Computed values

| crystal | space group | system | measured | functional | result |
|---|---|---|---|---|---|
| LaRhAs | I41md | - | a = 4.187, c = 14.95 Å (diffraction) | DFT (r2SCAN) | lattice constant a 4.201 Å; c 14.97 Å; density 7.962 g/cm^3; ⟨dNN⟩ 2.705 Å; average distance from La to its 12 nearest neighbors 3.235 Å |
| platinum(IV) selenide | - | two-dimensional (2D) nanosheet, 180°-twisted bilayer with Se directly above non-interfacial Se | - | PBE+D3(BJ) | lattice constant a 3.718 Å; ⟨dNN⟩ 2.517 Å; height difference Δz between the highest and lowest atoms 7.930 Å; vertical separation of the two layer centers 5.294 Å |